PtAgCuNi in #47; DFT-PBE (remark: doubtful); magnetic moment: 0.07 μB/atom
RuAl in #187; SevenNet-l3i5 (machine-learned potential); formation energy: -0.50 eV/atom [experiment: RuAl (Pm-3m): formation enthalpy -120 kJ/mol]
SiGe in #15; hybrid DFT (HSE06) (remark: doubtful: it includes the strain energy of another functional's geometry); energy relative to the Pmma order: -3.763 meV/atom
PdPtAsI in P3m1; DFT (r2SCAN); volume: 21.3 Å³/atom
PdPtSe2S2, freestanding sheet, uniaxial strain of +2.25% parallel to the shortest primitive vector; optB88-vdW; ionization potential: 5.41 eV
GaAlP2 in P-4m2; DFT-PBEsol; lattice constant a: 3.859 Å; lattice constant c: 5.453 Å; density: 3.244 g/cm³; mean distance to the nearest neighbour: 2.362 Å
ilmenite-type LiAsO3 in #148, +0.8% equibiaxial strain in (0001); PBEsol+D3(BJ); calculated band gap: 3.45 eV
PdPtOTe in #25; DFT (r2SCAN); calculated band gap: 0.00 eV
CSi3 in #160; GFN1-xTB (tight binding) (remark: doubtful: it relaxed to a cell whose proportions differ from the given one's by over 8%); volume: 16.3 Å³/atom
ZrCoSb in F-43m, on the lattice of ZrCoBi; DFT-PBE (remark: without LO-TO splitting); highest zone-center phonon: 202 cm-1
FeCoB in #46, +0.75% equibiaxial strain in (001); DFT (LDA); spin polarisation near the Fermi level: -30.25 %; largest spin moment on one atom: 1.754 μB; energy relative to the unstrained cell: 1.331 meV/atom; mean in-plane stress, positive in tension: 3.474 GPa
In3GaSe3S in #156; PBE+D3(BJ); formation energy: -0.52 eV/atom
Pb4C3Ge in #156; DFT (LDA); density of states within about 0.2 eV of the Fermi level: 0.295 states/eV per atom
Hf2Au in #139, -1.5% uniaxial deformation along [100]; revTPSS; density of states within about 0.2 eV of the Fermi level: 0.349 states/eV per atom; mean Fermi velocity: 5.153 10⁵ m/s; energy relative to the unstrained cell: 2.021 meV/atom; uniaxial stress, positive in tension: -2.308 GPa
Sb2OSe2 in P4/nmm; hybrid DFT (HSE06) (remark: doubtful: the gap is so narrow that the bands may be crossed or inverted); calculated smallest direct gap: 0.121 eV
MnS in #119, -1% equibiaxial strain in (001); DFT-PBEsol; largest spin moment on one atom: 3.737 μB; energy relative to the unstrained cell: 0.880 meV/atom; mean in-plane stress, positive in tension: -0.596 GPa [experiment: unstrained MnS (α, Fm-3m): ordered moment 5 μB (for Mn, low temperature, neutron diffraction)]
L10 TiGa; DFT (r2SCAN); elastic constant C13: 92.70 GPa; elastic constant C33: 205.6 GPa; elastic constant C44: 116.8 GPa; Poisson's ratio (Hill average): 0.244; longitudinal speed of sound in a polycrystal: 6.073 km/s; transverse speed of sound in a polycrystal: 3.536 km/s
Sc4InN5 in #12, -1.5% uniaxial deformation along [010]; DFT-PBEsol; volume: 11.3 Å³/atom
CdZnSe2 in #186; Stillinger-Weber (force field) (remark: without LO-TO splitting); highest zone-center phonon: 318 cm-1
BaSr2Sn3O9 in #123, +2.4% uniaxial deformation along [110]; DFT (r2SCAN); lattice constant a: 4.126 Å; lattice constant c: 12.21 Å; density: 6.495 g/cm³; mean distance to the nearest neighbour: 2.211 Å; shortest distance from Sr to its first shell of neighbours: 2.871 Å; longest distance from Sr to its first shell of neighbours: 2.961 Å
TaVSe5 in #107, pressure: 1.5 GPa; DFT-PBEsol; change in volume: -3.302 %
Al6PAs2Sb3 in #156, +1.5% equibiaxial strain in (0001); DFT-PBEsol; lattice constant a: 4.225 Å; lattice constant c: 20.28 Å; density: 3.749 g/cm³; mean distance to the nearest neighbour: 2.523 Å; shortest distance from As to its first shell of neighbours: 2.465 Å; longest distance from As to its first shell of neighbours: 2.547 Å
PtSiCSn in #160, pressure: 16 GPa; rev-vdW-DF2; volume: 14.1 Å³/atom
Ta2O5 in #59, -1.5% equibiaxial strain in (100); PET-OMat-S+D3(BJ) (machine-learned potential); volume: 13.7 Å³/atom [experiment: unstrained Ta2O5 (Pmmm): volume 12.73 Å³/atom (diffraction)]